Calculated properties

| Formula | Symmetry | System | experimental value | Method | Remark | Result |
|---|---|---|---|---|---|---|
| tetragonal ordered Sn0.125Ge0.125Si0.75 | P-42m, tetragonal | +1.5% uniaxial strain along [110] | - | HSE06@PBE | - | theoretical energy band gap 0.66 eV |
| Li2BiNbO6 | R3 | - | - | PBE | - | volume 11.4 A^3/atom |
| monoclinic Cd6S5Se | Cm, monoclinic | - | - | GLLB-SC | - | theoretical Eg (direct) 2.184 eV |
| tetragonal In2AlP3 | I-4m2, tetragonal | - | - | HSE06@PBE | - | theoretical energy band gap 2.09 eV |
| RuFeAl2 | P4/mmm | - | - | PBEsol | - | DOS within ~0.2 eV of EF 0.947 states/eV per atom; average vF 3.514 10⁵ m/s; degree of spin polarisation around EF -47.87 %; largest atomic spin magnetic moment 0.870 μ_B |
| HfPtS2Se2 | P2/m | - | - | B3LYP | - | theoretical Eg (direct) 1.939 eV |
| monoclinic In2GaAlO6 | Cm, monoclinic | - | - | PBEsol | without LO-TO splitting | maximum zone-center phonon frequency (no LO-TO splitting) 747 cm-1 |
| rhombohedral titanium orthosilicate | R-3m, rhombohedral | at 2 GPa | - | PBE | - | unit-cell parameter a 5.423 Å; c-axis lattice parameter 28.58 Å; mass density 1.916 g/cm^3; mean nearest-neighbour (NN) spacing 1.689 Å; minimum distance from Ti to its nearest neighbors 1.771 Å; maximum distance from Ti to its first-shell neighbors 1.821 Å |
| tetragonal MnLi3 | P4/mmm, tetragonal | - | - | vdW-DF2 | - | DOS within ~0.4 eV of EF 0.780 states/eV per atom; largest atomic spin magnetic moment 4.022 μ_B |
| PbGeCSi | R3m | - | - | PBEsol | - | DOS within ~0.2 eV of EF 0.371 states/eV per atom; average vF 9.182 10⁵ m/s |
| rhombohedral ordered Sr0.5Ca0.5O | R-3m, rhombohedral | - | - | LDA | - | volume 14.7 A^3/atom |
| rhombohedral In4Ga3N6As | R3m, rhombohedral | - | - | PBEsol | doubtful | DOS within ~0.4 eV of EF 0.142 states/eV per atom |
| rock salt rubidium bromide | - | at 4 GPa | RbBr (Fm-3m) at ambient pressure: volume 40.65 Å³/atom (diffraction) | PBE+SOC | - | volume 35.2 A^3/atom |
| hcp aluminum | - | +0.5% biaxial strain in the (0001) plane | - | PBEsol | without LO-TO splitting | maximum zone-center phonon frequency (no LO-TO splitting) 309 cm-1 |
| RuAl2B6 | R-3m | R-3m order with 67% unlike pairs | - | PBEsol | - | DOS within ~0.4 eV of EF 0.408 states/eV per atom |
| orthorhombic BaPbZr2O6 | Pmm2, orthorhombic | -3% biaxial strain in the (010) plane | - | PBE | - | volume 14.4 A^3/atom |
| VMoZn6 | P4/mmm | +2.4% biaxial strain in the (100) plane, other dimensions held | - | vdW-DF | - | DOS within ~0.2 eV of EF 0.385 states/eV per atom; E_strain 12.67 meV per atom; average in-plane stress (σxx + σyy)/2 (tensile > 0) 5.601 GPa |
| trigonal MnVAsSb | P3m1, trigonal | - | - | PBEsol | - | DOS within ~0.2 eV of EF 0.745 states/eV per atom; average vF 2.141 10⁵ m/s; degree of spin polarisation around EF -12.82 %; largest atomic spin magnetic moment 2.744 μ_B |
| trigonal Sc2Ge2Te5 | P-3m1, trigonal | -3% biaxial strain in the (0001) plane | - | PBE+SOC | - | theoretical Eg (direct) 0.632 eV |
| HfNb5N6 | P-6m2 | - | - | PBE | doubtful: it includes the strain energy of another functional's geometry | formation enthalpy -1.21 eV atom⁻¹ |
| tetragonal tungsten disilicide | I4/mmm, tetragonal | - | - | r2SCAN | - | minimum optical phonon frequency ω_min at the Γ point (imaginary modes negative) 268.3 cm-1 |
| monoclinic Mg2SnGeO6 | Cm, monoclinic | -1.6% biaxial strain in the (100) plane | - | MACE-MPA-0 (machine-learned potential) | - | volume 12.0 A^3/atom |
| rhombohedral magnesium tin nitride | R3m, rhombohedral | on the lattice of MgGeN2 | - | LDA | doubtful | minimum optical phonon frequency ω_min at the Γ point (imaginary modes negative) 93.81 cm-1 |
| NiAs-type cobalt arsenide | - | - | CoAs (orthorhombic, Pnma): density 8.22 g/cm³ (298 K) | r2SCAN | - | unit-cell parameter a 3.527 Å; c-axis lattice parameter 4.985 Å; mass density 8.277 g/cm^3; mean nearest-neighbour (NN) spacing 2.388 Å |
| ScLaTiAlO6 | R3 | - | - | r2SCAN | - | DOS within ~0.2 eV of EF 0.519 states/eV per atom; degree of spin polarisation around EF 100 %; largest atomic spin magnetic moment 0.814 μ_B |
| HfWO5 | Pmm2 | +2% biaxial strain in the (001) plane | - | HSE06@PBE | - | theoretical Eg (direct) 1.737 eV |
| Al2NP | P-6m2 | - | - | MACE-MPA-0+D3(BJ) (machine-learned potential) | - | volume 15.7 A^3/atom |
| monoclinic ordered W0.125Mo0.875N | Cm, monoclinic | at 6 GPa | - | RPBE | - | DOS within ~0.4 eV of EF 0.400 states/eV per atom |
| tetragonal Na4CdTl3 | P-4m2, tetragonal | - | - | PET-OMAD-S (machine-learned potential) | - | volume 25.1 A^3/atom |
| zirconium triselenide | - | 2D slab, +1.6% biaxial strain in its plane | - | LDA | - | theoretical energy band gap 0.37 eV |
| MoCo2B4 | Immm | - | - | PBEsol | - | DOS within ~0.2 eV of EF 0.264 states/eV per atom |
| trigonal WNb3S7Se | P3m1, trigonal | at 6 GPa | - | PBE+D3(BJ) | doubtful | DOS within ~0.4 eV of EF 0.530 states/eV per atom |